LuScSi2Se7 (C2), at 8 GPa / r²SCAN / length of lattice vector a 8.594 Å / b 10.42 Å / unit-cell parameter c 5.775 Å / D_calc 5.413 g/cc / mean distance to the closest neighbouring atom 2.297 Å / average distance from the Se site to its first coordination shell 2.232 Å
ScInB2O6 (R-3), -1.2% uniaxial strain along [1-100] / GGA-PBEsol / length of lattice vector a 4.774 Å / unit-cell parameter c 15.39 Å / D_calc 4.515 g/cc / mean distance to the closest neighbouring atom 1.533 Å / min. In–1NN distance 2.169 Å / longest In bond length in the first coordination shell 2.183 Å
η2-AlCu / GGA-PBEsol / length of lattice vector a 11.96 Å / b 4.056 Å / unit-cell parameter c 6.833 Å / D_calc 5.524 g/cc / mean distance to the closest neighbouring atom 2.444 Å / ∠(a, c) of the conventional cell 124.8 degrees; vs observed: density 5.31 g/cm³ (η)
IrPtSi2 (#31), -1.5% [010] uniaxial strain / GGA-PBEsol / length of lattice vector a 3.558 Å / b 5.342 Å / unit-cell parameter c 6.045 Å / D_calc 12.82 g/cc / mean distance to the closest neighbouring atom 2.400 Å / min. Pt–1NN distance 2.395 Å
Fe8Ni3Si5 (Pm-3m) / GGA-PBE / length of lattice vector a 5.543 Å
TbTiFe11 (Imm2) / GGA-PBE / length of lattice vector a 4.709 Å / b 8.445 Å / unit-cell parameter c 8.506 Å
NbW2 (#69) / GGA-PBE / length of lattice vector a 3.209 Å / b 4.551 Å / unit-cell parameter c 13.70 Å / D_calc 15.29 g/cc / mean distance to the closest neighbouring atom 2.750 Å / min. Nb–1NN distance 2.784 Å
HfZrSe4 (#164), (0001) in-plane biaxial strain of +0.75% / PBE+D3(BJ) / length of lattice vector a 3.756 Å / unit-cell parameter c 12.08 Å / D_calc 6.590 g/cc / mean distance to the closest neighbouring atom 2.682 Å / min. Zr–1NN distance 2.689 Å / longest Zr bond length in the first coordination shell 2.689 Å
Ti7C2N5 (#12), ordered C2/m structure with 52% unlike-atom pairs / GGA-PBEsol / length of lattice vector a 9.492 Å / b 4.225 Å / unit-cell parameter c 6.696 Å / D_calc 5.360 g/cc / mean distance to the closest neighbouring atom 2.103 Å / ∠(a, c) of the conventional cell 98.07 degrees
CsP4F13 (#82), -2.25% [001] uniaxial strain / GGA-PBE / length of lattice vector a 10.02 Å / unit-cell parameter c 6.733 Å / D_calc 2.473 g/cc / mean distance to the closest neighbouring atom 1.756 Å / min. P–1NN distance 1.610 Å / longest P bond length in the first coordination shell 1.647 Å
CoNi3Si8 (Pmmm), at 5 GPa / GGA-PBEsol / length of lattice vector a 3.760 Å / b 5.280 Å / unit-cell parameter c 7.519 Å / D_calc 5.114 g/cc / mean distance to the closest neighbouring atom 2.283 Å / min. Co–1NN distance 2.272 Å
SnGe2Si3N8 (C2/m), +1.2% uniaxial strain along [100] / GGA-PBEsol / length of lattice vector a 10.07 Å / b 5.712 Å / unit-cell parameter c 5.785 Å / D_calc 5.623 g/cc / mean distance to the closest neighbouring atom 1.861 Å / min. Si–1NN distance 1.784 Å
β-GaS, initially P63/mmc / PBE+D3(BJ) / length of lattice vector a 3.587 Å / unit-cell parameter c 15.42 Å / D_calc 3.936 g/cc / mean distance to the closest neighbouring atom 2.340 Å / minimum nearest-neighbour distance for Ga 2.340 Å; vs observed: a = 3.587, c = 15.492 Å (quoted experimental value), density 3.86 g/cm³ (298 K)
Sr3ZrTi2O9 (P4/mmm), -1.5% biaxial strain in the (001) plane / GGA-PBE / length of lattice vector a 3.978 Å / unit-cell parameter c 12.12 Å / D_calc 5.140 g/cc / mean distance to the closest neighbouring atom 2.134 Å / min. O–1NN distance 1.947 Å / longest O bond length in the first coordination shell 2.145 Å
GaB3N2As2 (#25), under 8 GPa pressure / rev-vdW-DF2 / length of lattice vector a 3.164 Å / b 5.660 Å / unit-cell parameter c 5.460 Å / D_calc 4.755 g/cc / mean distance to the closest neighbouring atom 1.622 Å / min. Ga–1NN distance 1.803 Å
Ti3MoAl8 (Amm2), -0.75% uniaxial strain along [100] / r²SCAN / length of lattice vector a 7.829 Å / b 3.898 Å / unit-cell parameter c 12.13 Å / D_calc 4.088 g/cc / mean distance to the closest neighbouring atom 2.691 Å / min. Ti–1NN distance 2.692 Å
Ga4As3P (P-43m) / GGA-PBE / length of lattice vector a 5.685 Å / D_calc 4.832 g/cc / mean distance to the closest neighbouring atom 2.438 Å
Hf2ZrS3Se3 (P3m1) / PBE+D3(BJ) / length of lattice vector a 3.665 Å / unit-cell parameter c 17.72 Å / D_calc 6.293 g/cc / mean distance to the closest neighbouring atom 2.600 Å
CoNi2Al3 (#123) / GGA-PBEsol / length of lattice vector a 2.857 Å / unit-cell parameter c 17.12 Å / D_calc 6.112 g/cc / mean distance to the closest neighbouring atom 2.468 Å / min. Al–1NN distance 2.454 Å / longest Al bond length in the first coordination shell 2.884 Å
Pb2HfTiO6 (#123) / r²SCAN / length of lattice vector a 4.055 Å / unit-cell parameter c 8.022 Å / D_calc 9.274 g/cc / mean distance to the closest neighbouring atom 2.144 Å / min. Ti–1NN distance 1.913 Å / longest Ti bond length in the first coordination shell 2.028 Å
W2SeTe3 (#156) / PBE+D3(BJ) / length of lattice vector a 3.442 Å / unit-cell parameter c 13.50 Å / D_calc 9.945 g/cc / mean distance to the closest neighbouring atom 2.665 Å
TiVO4 (I-4m2), -2% biaxial strain in the (110) plane / GGA-PBE / length of lattice vector a 3.774 Å / unit-cell parameter c 9.385 Å / D_calc 4.048 g/cc / mean distance to the closest neighbouring atom 1.923 Å / min. Ti–1NN distance 1.930 Å / longest Ti bond length in the first coordination shell 2.011 Å
Hf2Zr3Ti2N7 (#12), -1% [001] uniaxial strain / GGA-PBEsol / length of lattice vector a 10.48 Å / b 3.154 Å / unit-cell parameter c 9.342 Å / D_calc 8.913 g/cc / mean distance to the closest neighbouring atom 2.168 Å / min. Zr–1NN distance 2.238 Å
Ba6TiV5O18 (#1) / PBE+U / length of lattice vector a 5.745 Å / b 5.761 Å / unit-cell parameter c 14.03 Å